C14H26NiO6 [P-1] by DFT (r2SCAN) (remark: doubtful: it includes the strain energy of another functional's geometry) => energy of formation -0.4 eV per atom
Co4PtCu [P-6] by DFT (r2SCAN) => energy of formation 0.0 eV per atom
NiAs-type PtSb [P63/mmc] by TM => energy of formation -0.4 eV per atom [observed: formation enthalpy = -105 kJ/mol (298.15 K, direct synthesis calorimetry)]
CaLaGa4 [F-43m] by DFT-PBEsol => energy of formation -0.5 eV per atom
Cu2MgCl4 [Ama2] by DFT (r2SCAN) (remark: doubtful: it includes the strain energy of another functional's geometry) => energy of formation -1.2 eV per atom
MoMg6 [Fm-3m] by AM05 (remark: doubtful: it includes the strain energy of another functional's geometry) => energy of formation 0.3 eV per atom
Hf2SnSe6 [C2/m] by rev-vdW-DF2 => energy of formation -1.0 eV per atom
L12 FePd3 by hybrid DFT (HSE06) => energy of formation -0.3 eV per atom [observed: formation enthalpy = -63.99 kJ/mol (high-temperature direct synthesis calorimetry)]
TiSn2Te6 [R-3], R3 order with 67% unlike pairs by r²SCAN+D3(BJ) => energy of formation -0.3 eV per atom
Mo2Nb2CN [P3m1] by MACE-MPA-0 (machine-learned potential) => energy of formation -0.4 eV per atom
Zr3PtNiCuAl3 [P-6] by MS2 (remark: doubtful: it includes the strain energy of another functional's geometry) => energy of formation -0.7 eV per atom
Al2Ga2SSe5 [P-3m1] by PBEsol+D3 (remark: doubtful: it includes the strain energy of another functional's geometry) => energy of formation -0.7 eV per atom
Sc4As3N [Pm-3m] by MS-B86bl => energy of formation -1.2 eV per atom
HfNb2WC4 [R3m] by PET-OMAD-S (machine-learned potential) => energy of formation -0.6 eV per atom
TiNi3 [Pmmn] by r²SCAN-L => energy of formation -0.4 eV per atom [observed: TiNi3 (P63/mmc): formation enthalpy = -175 kJ/mol (solution calorimetry in liquid Al)]
Fe2Ni9Ge [P4/mmm] by MACE-MPA-0 (machine-learned potential) => energy of formation -0.1 eV per atom
CaB2GeO6 [R-3] by DFT-PBEsol => energy of formation -2.5 eV per atom
BaCa5O6 [C2/m] by DFT-PBEsol => energy of formation -2.9 eV per atom
Ti4GeSe10 [P-3m1] by PET-OMAD-S (machine-learned potential) (remark: doubtful: it includes the strain energy of another functional's geometry) => energy of formation -0.9 eV per atom
TaPd7 [I4/mmm] by DFT (r2SCAN) => energy of formation -0.3 eV per atom
Nb2V2B3 [C2/m] by DFT (r2SCAN) => energy of formation -0.4 eV per atom
Sr2NiPtO6 [P-3m1] by WC (remark: doubtful: it includes the strain energy of another functional's geometry) => energy of formation -1.6 eV per atom
Sr6TaO8 [Fm-3m] by DFT-PBEsol => energy of formation -2.9 eV per atom
CeGaO3 [Pm-3m] by DFT-PBEsol => energy of formation -2.6 eV per atom